{"formula": "rhombohedral BiFeO3", "sg": "R3c", "case": "at 15 GPa", "xc": "PBE0", "calculated band gap [eV]": 3.8}
{"formula": "argutite (germanium oxide)", "xc": "PBE", "bulk modulus [GPa]": 202, "experiment": "bulk modulus = 265 GPa (rutile)"}
{"formula": "ordered Ga0.5Al0.5N", "sg": "Cm, No. 8", "xc": "PET-OMat-S+D3(BJ) (machine-learned potential)", "energy of formation [eV/atom]": -1.1}
{"formula": "TiSiO4 (titanium orthosilicate)", "sg": "R-3m, No. 166", "xc": "PBE", "lattice constant a [Å]": 5.463, "lattice constant c [Å]": 28.67, "density [g/cm³]": 1.882, "mean distance to the nearest neighbour [Å]": 1.698, "shortest distance from Ti to its first shell of neighbours [Å]": 1.779, "longest distance from Ti to its first shell of neighbours [Å]": 1.831}
{"formula": "ordered ZnS0.5Se0.5", "sg": "P-4m2, No. 115", "xc": "PBEsol", "calculated smallest direct gap [eV]": 1.553}
{"formula": "PbTi2SnO6", "sg": "P4/mmm", "case": "at 3 GPa", "xc": "PBEsol", "hole mass (harmonic mean over directions) [m_e]": 0.378}
{"formula": "ZrPdS4", "sg": "P2/m", "xc": "B3LYP", "calculated smallest direct gap [eV]": 1.700}
{"formula": "MoRu", "sg": "P-6m2", "case": "-1.2% biaxial strain in the (0001) plane", "xc": "PBEsol", "lattice constant a [Å]": 2.706, "lattice constant c [Å]": 4.432, "density [g/cm³]": 11.64, "mean distance to the nearest neighbour [Å]": 2.706, "shortest distance from Ru to its first shell of neighbours [Å]": 2.706, "longest distance from Ru to its first shell of neighbours [Å]": 2.712}
{"formula": "tetragonal zirconium(II) hydride", "xc": "r2SCAN", "volume [Å³/atom]": 9, "experiment": "volume = 9.25 Å³/atom (diffraction)"}
{"formula": "Ag6STeBr2", "sg": "C2", "xc": "PET-MAD-S 1.6 (machine-learned potential)", "remark": "doubtful: it relaxed to a cell whose proportions differ from the given one's by over 8%", "volume [Å³/atom]": 25}
{"formula": "Sb2TiAlO6", "sg": "I4/m, No. 87", "case": "under an applied pressure of 12 GPa", "xc": "PET-MAD-S 1.6 (machine-learned potential)", "volume [Å³/atom]": 11}
{"formula": "BaEuV2O6", "sg": "P4/mmm", "xc": "PET-OMat-S (machine-learned potential)", "remark": "without LO-TO splitting", "top optical phonon [cm-1]": 504}
{"formula": "GeHfO4", "sg": "P-3m1, No. 164", "case": "P3m1-ordered, unlike-pair fraction 38%", "xc": "PBE", "remark": "doubtful", "hole mass (harmonic mean over directions) [m_e]": 3.354}
{"formula": "AgMn", "sg": "Pm-3m, No. 221", "xc": "RPBE", "remark": "not the ground state", "density of states within about 0.2 eV of the Fermi level [states/eV per atom]": 0.593, "mean Fermi velocity [10⁵ m/s]": 6.358, "spin polarisation near the Fermi level [%]": -42.57, "largest spin moment on one atom [μB]": 4.000}
{"formula": "In2AlAsSb2", "sg": "Imm2", "case": "-1.5% biaxial strain in the (001) plane", "xc": "LDA", "lowest optical phonon at the zone centre (negative if imaginary) [cm⁻¹]": 36.13}
{"formula": "ordered Sr0.5Ca0.5Ti0.5Zr0.5O3", "sg": "F-43m, No. 216", "xc": "MACE-MPA-0 (machine-learned potential)", "volume [Å³/atom]": 13}